Be$_{4}$Cd$_{2}$S$_{3}$Se$_{3}$ (P1) was studied in PET-OMAD-S (machine-learned potential), where its bulk modulus B$_{0}$ equals 72 GPa.

brownmillerite Sr2In2O5 (Ima2) (-1.5% uniaxial strain along [010]) was studied in SevenNet-0 (machine-learned potential), where its average volume per atom equals 16 A^3/atom. Measurements on unstrained Sr2In2O5 (Ima2) find a volume of 15.46 Å³/atom (diffraction).

Within PBEsol+DMFT, S$_{4}$Se$_{2}$SnV$_{2}$ (P3m1) is found to have a largest long-lived d-shell local moment in the paramagnetic state of 0.518 μB, a largest instantaneous d-shell magnetic moment of 1.822 μB and a QP mass enhancement of 1.383.

Within r2SCAN, Al$_{4}$MoPt$_{2}$ (R$\bar{3}$m) (at the lattice parameters of CrPt$_{2}$Al$_{4}$) is found to have a ⟨d$_{NN}$⟩ of 2.523 Å and an avg. NN distance at the Mo site (14 neighbors) of 2.803 Å.

AlInMgS$_{2}$Te$_{2}$ (C2) was studied in PBEsol, where its average volume per atom equals 28 A^3/atom.

MoPt$_{3}$ (Pm$\bar{3}$m) was studied in rSCAN, where its average volume per atom equals 15 A^3/atom.

F$_{4}$La$_{2}$SrTe$_{2}$ (I4/mmm) ([001] axis strained by +2%, remaining dimensions unchanged) was studied in PBEsol, where its orientationally averaged effective hole mass (harmonic average) equals 0.424 m_e, its strain energy per atom equals 2.138 meV/atom and its longitudinal stress in uniaxial tension (+) or compression (−) equals 1.923 GPa.

Fe5Ga (P4/mmm) (on the lattice of Fe5Si) was studied in LDA (VWN), where its density of states within about 0.2 eV of the Fermi energy equals 1.053 states/eV per atom, its spin polarization P close to the Fermi level equals -2.99 % and its largest local spin magnetic moment μ$_{spin}$ equals 2.339 μB.